First-principles data

When CaGe2Y (Amm2) is calculated with DFT (r2SCAN), the calculated energy gap is 0.00 eV.
We ran hybrid DFT (HSE06) on Mo3TaTi2 (P3m1) and found that its calculated energy gap is 0.00 eV.
We ran LDA (VWN) on AlO2Pd (R-3m) and found that its calculated energy gap is 0.00 eV.
When CuHfRh2 (Fm-3m) is calculated with PBEsol+DMFT, the calculated energy gap is 0.00 eV.
When Sc2GeSe (P63/mmc) is calculated with hybrid DFT (HSE06), the calculated energy gap is 0.00 eV.
When AuPt2 (P-3m1) is calculated with DFT (LDA), the calculated energy gap is 0.00 eV.
We ran PBEsol+D3(BJ) on Ga2In3P2Sb3 (C2) (remark: doubtful: the gap is so narrow that the bands may be crossed or inverted) and found that its calculated energy gap is 0.05 eV.
When GaH3 (Immm) (on the lattice of AlH3) is calculated with DFT (LDA), the calculated energy gap is 0.00 eV.
We ran PBEsol+D3(BJ) on monoclinic Cu2S3Si ([010], [100] shear strain component = +1.8%) and found that its calculated energy gap is 1.20 eV. In experiments on unstrained Cu2S3Si (Cc), the band gap is 2.56 eV (powder).
We ran optPBE-vdW on CaPdCu (Imma) and found that its calculated energy gap is 0.00 eV.
We ran PBEsol+DMFT on Mg2NbO3 (C2/m) (fixed Mg2VO3 cell) and found that its calculated energy gap is 0.00 eV.
We ran r²SCAN50 on antiperovskite BiMg3N (under an applied pressure of 20 GPa) and found that its calculated energy gap is 3.92 eV.
When CGa2LaMo2 (P4/mmm) is calculated with DFT (PBEsol), the calculated energy gap is 0.00 eV.
When SnMoS4 (Cm) (+4.5% biaxial strain in the (100) plane) is calculated with hybrid DFT (HSE06), the calculated energy gap is 0.00 eV.
We ran DFT (LDA) on BaLa (P-3m1) and found that its calculated energy gap is 0.00 eV.
We ran LAK on CrRuVZr (P4mm) (remark: doubtful) and found that its calculated energy gap is 0.00 eV.